Within rigid-ion Morse (force field), cubic BaTiO3 (Pm-3m) (-4.5% biaxial strain in the (001) plane, other dimensions held) is found to have an energy relative to the unstrained cell of 68.15 meV/atom and a mean in-plane stress, positive in tension of -21.45 GPa.

Within MACE-MPA-0 (machine-learned potential), zinc-blende GaSb (#216) is found to have a shear modulus (Hill average) of 25.32 GPa, a Young's modulus (Hill average) of 64.82 GPa, an elastic constant C11 of 69.11 GPa, an elastic constant C12 of 39.07 GPa, an elastic constant C44 of 35.93 GPa and a Poisson's ratio (Hill average) of 0.280. As measured, it has a shear modulus of 34.2 GPa (isotropic average of measured elastic constants), a Young's modulus of 88 GPa (zincblende, isotropic polycrystal average), a C11 of 88.39 GPa (298 K, ultrasonic wave velocities), a C12 of 41.2 GPa (302 K, ultrasonic pulse-echo), a C44 of 43.24 GPa (single crystal, 293 K, ultrasonic) and a Poisson's ratio of 0.31 (zincblende).

Ti₂Mo₂CN₃ (#44) (under +6.75% shear between [001] and [100]) was studied in DFT (r2SCAN), where its computed band gap equals 0.00 eV.

Li₂BiNbO₆ (#38) (-1.5% [010] uniaxial strain) was studied in DFT-PBE, where its volume equals 15.3 Å³/atom.

ZrV₃O₈ (#12) (-3% [010] uniaxial strain) was studied in DFT-PBEsol, where its longest distance from Zr to its first shell of neighbours equals 2.071 Å and its mean transverse strain equals 1.058 %.

Within MACE-MPA-0 (machine-learned potential), Ta4FeTe4Se4 (F-43m) (remark: not the ground state) is found to have a longitudinal speed of sound in a polycrystal of 3.601 km/s, a transverse speed of sound in a polycrystal of 1.849 km/s and an elastic Debye temperature of 211.0 K.

Within DFT-PBEsol, MoIn₄ (#71) is found to have a mean distance to the nearest neighbour of 2.772 Å, a lattice constant a of 4.706 Å, a lattice constant b of 6.124 Å, a lattice constant c of 8.078 Å and a mean distance from the In site to its 7 nearest neighbours of 2.921 Å.

Within r²SCAN0, BiGaS₂Te (#44) is found to have a computed band gap of 2.50 eV.

Fe₂PtNi₉ (#123) (-2% [100] uniaxial strain) was studied in DFT (LDA), where its net moment equals 0.95 μB/atom.

Within DFT-PBE, ordered Mg₀.₅Zn₀.₅Te₀.₂₅Se₀.₇₅ (#42) (ε_biax = -0.75% in the (001) plane) is found to have a lattice constant a of 8.371 Å, a lattice constant b of 8.410 Å, a lattice constant c of 12.11 Å, a density of 4.238 g/cm³, a mean distance to the nearest neighbour of 2.544 Å and a shortest distance from Zn to its first shell of neighbours of 2.494 Å.

Within PBE+D3(BJ), B₂NP (#8) (+1.2% [001] uniaxial strain) is found to have a computed band gap of 0.00 eV.

Within DFT-PBEsol, orthorhombic ZnGeN₂ (#33) is found to have an energy of formation of -0.33 eV/atom.

Within rev-vdW-DF2, ordered W₀.₂₅Mo₀.₇₅S₀.₇₅Te₁.₂₅ (#6) (ε_biax = +1.6% in the (001) plane) is found to have a volume of 23.5 Å³/atom.

Ba2ZrTiO6 (Pmm2) (-3% biaxial strain in the (001) plane) was studied in rigid-ion Morse (force field) (remark: doubtful), where its volume equals 13.3 Å³/atom.

ordered W₀.₂₅Mo₀.₇₅S₁.₅Se₀.₅ (#6) (+0.5% [010] uniaxial strain) was studied in PET-OMat-S+D3(BJ) (machine-learned potential), where its volume equals 18.1 Å³/atom.

A sheet of WSSe (+0.75% biaxial strain in its plane) was studied in CHGNet 0.3.0 (machine-learned potential), where its energy relative to the unstrained cell equals 1.362 meV/atom and its mean in-plane stress, positive in tension equals 0.867 N/m.